{"compound": "ZrS2", "system": "two-dimensional crystal", "method": "PBE", "remark": "without LO-TO splitting", "highest-frequency Γ mode without LO–TO splitting [cm-1]": 334}
{"compound": "W2O3S3", "space_group": "Cmm2", "method": "PET-OMat-S+D3(BJ) (machine-learned potential)", "remark": "doubtful: it relaxed to a cell whose proportions differ from the given one's by over 8%; without LO-TO splitting", "highest-frequency Γ mode without LO–TO splitting [cm-1]": 935}
{"compound": "PbTi2SnO6", "space_group": "Fm-3m", "method": "SevenNet-0 (machine-learned potential)", "remark": "without LO-TO splitting", "highest-frequency Γ mode without LO–TO splitting [cm-1]": 786}
{"compound": "InTe-II", "system": "at 3 GPa", "method": "PBE", "remark": "without LO-TO splitting", "highest-frequency Γ mode without LO–TO splitting [cm-1]": 96}
{"compound": "wurtzite InAs", "space_group": "P63mc", "system": "+0.5% biaxial strain in the (11-20) plane", "experiment": "InAs (P63mc): highest zone-centre phonon 217.2 cm⁻¹ (nanostructure, 78 K, Raman scattering)", "method": "PBEsol", "remark": "without LO-TO splitting", "highest-frequency Γ mode without LO–TO splitting [cm-1]": 209}
{"compound": "RhCo", "space_group": "P-6m2", "system": "+1.2% biaxial strain in the (10-10) plane", "method": "SevenNet-l3i5 (machine-learned potential)", "remark": "without LO-TO splitting", "highest-frequency Γ mode without LO–TO splitting [cm-1]": 302}
{"compound": "rhombohedral Sb", "space_group": "R-3m", "system": "-1.2% biaxial strain in the (0001) plane", "experiment": "Sb (R-3m): highest zone-centre phonon 150 cm⁻¹ (at room temperature, by Raman spectroscopy, on crystalline antimony of 99.999% purity)", "method": "PBEsol", "remark": "without LO-TO splitting", "highest-frequency Γ mode without LO–TO splitting [cm-1]": 134}
{"compound": "B11 TiAg", "space_group": "P4/nmm", "system": "+0.75% uniaxial strain along [100]", "method": "PBEsol", "remark": "without LO-TO splitting", "highest-frequency Γ mode without LO–TO splitting [cm-1]": 301}
{"compound": "NiIrZnSi", "space_group": "F-43m", "system": "at 6 GPa", "method": "PBE", "remark": "without LO-TO splitting", "highest-frequency Γ mode without LO–TO splitting [cm-1]": 280}
{"compound": "CdGeBr6", "space_group": "R3", "method": "PET-OMAD-S+D3(BJ) (machine-learned potential)", "remark": "without LO-TO splitting", "highest-frequency Γ mode without LO–TO splitting [cm-1]": 230}
{"compound": "AgAlMo2O8", "space_group": "P2", "method": "PBE", "remark": "without LO-TO splitting", "highest-frequency Γ mode without LO–TO splitting [cm-1]": 820}
{"compound": "hcp Mg", "space_group": "P63/mmc", "system": "at 4 GPa", "experiment": "Mg (hcp, P63/mmc) at ambient pressure: highest zone-centre phonon 7.23 THz (290 K, Γ3+ mode, from force-constant fit to measured phonon data)", "method": "r2SCAN", "remark": "without LO-TO splitting", "highest-frequency Γ mode without LO–TO splitting [cm-1]": 303}
{"compound": "SnPbSi14", "space_group": "P-42m", "method": "GFN1-xTB (tight binding)", "remark": "without LO-TO splitting", "highest-frequency Γ mode without LO–TO splitting [cm-1]": 429}
{"compound": "In2GaBAs4", "space_group": "I-4", "method": "PET-OMAD-S (machine-learned potential)", "remark": "without LO-TO splitting", "highest-frequency Γ mode without LO–TO splitting [cm-1]": 561}
{"compound": "Li2InScO4", "space_group": "P-3m1", "method": "PBEsol", "remark": "without LO-TO splitting", "highest-frequency Γ mode without LO–TO splitting [cm-1]": 911}
{"compound": "Nb2CN", "space_group": "P4/mmm", "method": "PET-OMAD-S (machine-learned potential)", "remark": "without LO-TO splitting", "highest-frequency Γ mode without LO–TO splitting [cm-1]": 555}